Simulation summary

* HfTa3C4 (space group Cmmm), neutral Ta vacancy (site 2 of 2), 32-atom cell: HSE12s density of states within about 0.4 eV of the Fermi level 0.191 states/eV per atom
* Ir3RhAl4 (space group I4/mmm, #139): PBEsol bulk modulus 238 GPa
* PdSnS (space group Pca21, #29), neutral antisite tin on the palladium sublattice (Sn_Pd), 24-atom cell, from the pure elements: PET-OMat-S (machine-learned potential) formation energy 1.3 eV
* VMo6 (space group R-3m), (10-11) surface, 11.2 Å film: SevenNet-0 (machine-learned potential) surface energy 3.0 J/m2
* Au5CuSn6 (space group P-31m, #162), (11-20) face, 7.4 Å film: HSE06 (remark: doubtful: it includes the strain energy of another functional's geometry) surface energy 0.7 J/m2
* Pd5Se (space group C2/m, #12), (010) face, 8.7 Å film: r²SCAN+D3(BJ) density of states within about 0.2 eV of the Fermi level 0.855 states/eV per atom
* NbSe2 (space group P-6m2, #187), silicon at the selenium position (Si_Se) (site 4 of 4), 1 in 24: rVV10 density of states within about 0.4 eV of the Fermi level 0.754 states/eV per atom
* MoO2, (110) surface slab, about 10 Å thick: HSE06 calculated band gap 0.0 eV
* cubic perovskite KTaO3: vdW-DF-cx calculated widest gap near the Fermi level 2.025 eV, calculated gap between filled and empty levels 2.025 eV; vs measured: band gap = 3.6 eV (n-type)
* X1-Lu2SiO5, tin at the silicon position (Sn_Si), 1 in 4: r²SCAN calculated widest gap near the Fermi level 3.780 eV, calculated gap between filled and empty levels 3.780 eV; vs measured: undoped Lu2SiO5 (C2/c): optical gap = 6.6 eV (8 K)
* Ba2OsInO6 (space group Fm-3m), Na substituting for Ba, 1 in 6: PBEsol (remark: not the ground state) calculated gap between filled and empty levels 0.000 eV
* NiHfAs2 (space group P4/nmm, #129), (100) face, 7.6 Å film: PET-OMat-S (machine-learned potential) surface energy 1.1 J/m2
* ScNbO4 (space group C2/c, #15), (010) face, 10.5 Å film: WC (remark: doubtful: it includes the strain energy of another functional's geometry) surface energy 1.1 J/m2
* AgCu2I4 (space group I-4, #82), neutral silver vacancy (V_Ag), 35-atom cell: LDA density of states within about 0.4 eV of the Fermi level 0.865 states/eV per atom
* LaYAuZn (space group F-43m, #216), silver at the gold position (Ag_Au), 1 in 8: r²SCAN-L (remark: doubtful: it includes the strain energy of another functional's geometry) substitution energy 1.1 eV
* rock salt NaH, neutral hydrogen vacancy (V_H), 54-atom cell, H-rich: PBEsol formation energy 1.2 eV